First-principles data

According to HSE06@PBE, tetragonal LiInO<sub>2</sub> [I4<sub>1</sub>/amd] has a theoretical bandgap energy of 3.31 eV. In experiments on it, the band gap is 4.0 eV (tetragonal, powder, UV-vis diffuse reflectance).

According to HSE06@PBE, tetragonal CdGa<sub>2</sub>Te<sub>4</sub> [I-4] (fixed CdIn<sub>2</sub>Te<sub>4</sub> cell) has a theoretical bandgap energy of 1.36 eV.

According to RPBE, trigonal Ag<sub>2</sub>AuSn [P3m1] (+1.5% (0001) biaxial strain, out-of-plane dimension fixed) has a theoretical bandgap energy of 0.00 eV.

According to revTPSS, PbSrTi2O6 [P4/mmm] (at 10 GPa) has a theoretical bandgap energy of 1.50 eV. When Pb0.5Sr0.5TiO3 (alloy) is measured, the optical gap is 3.55 eV (film).

At the HSE06@PBE level, monoclinic Ga<sub>2</sub>Te<sub>3</sub> [Cc] shows a theoretical bandgap energy of 1.17 eV. In the lab, Ga2Te3 (F-43m) shows a band gap of 1.1 eV (298 K).

According to DFT-r2SCAN, trigonal TiO<sub>2</sub> [P3<sub>2</sub>21] has a theoretical bandgap energy of 3.90 eV. As measured, TiO2 (TiO2(B)) has a band gap of 3.0 eV (n-type).

According to DFT-PBE, tetragonal SnGeTe<sub>2</sub> [P4/mmm] ((001) in-plane biaxial strain of +1%) has a theoretical bandgap energy of 0.00 eV.

According to HSE06@PBE, cubic SrS [Fm-3m] (fixed SrSe cell) has a theoretical bandgap energy of 3.67 eV. As measured, unstrained SrS (Fm-3m) has a band gap of 4.1 eV (298 K).

According to vdW-DF, tetragonal RbAgCl<sub>2</sub> [P4/mmm] has a theoretical bandgap energy of 1.82 eV.

At the DFT-PBE level, orthorhombic Sn<sub>3</sub>Si<sub>5</sub> [Pmm2] shows a theoretical bandgap energy of 0.00 eV.

According to PBE+D3(BJ), hexagonal W<sub>3</sub>TiS<sub>4</sub>Se<sub>4</sub> [P-6m2] has a theoretical bandgap energy of 0.00 eV.

At the DFT-PBE level, tetragonal Cu<sub>3</sub>VO<sub>4</sub> [I-42m] (external pressure of 2 GPa) shows a theoretical bandgap energy of 0.15 eV. When Cu3VO4 (I-42m) is measured, the optical gap is 1.17 eV (roughly, at an unstated temperature, by diffuse reflectance, on a powder).

At the MS2 level, tetragonal Hf<sub>2</sub>ZrMoN<sub>4</sub> [P4mm] (external pressure of 6 GPa) shows a theoretical bandgap energy of 0.00 eV.

According to HSE06@PBE, rhombohedral CdZnSn<sub>2</sub>O<sub>6</sub> [R3] (R3 configuration, 50% heteroatomic pairs) has a theoretical bandgap energy of 1.91 eV.

At the r²SCAN0 level, hexagonal InScO<sub>3</sub> [P6<sub>3</sub>/mmc] ((0001) in-plane biaxial strain of +1%) shows a theoretical bandgap energy of 4.95 eV.

According to rev-vdW-DF2, rhombohedral Ca<sub>2</sub>NBr [R-3m] ((0001) in-plane biaxial strain of +0.75%) has a theoretical bandgap energy of 2.38 eV.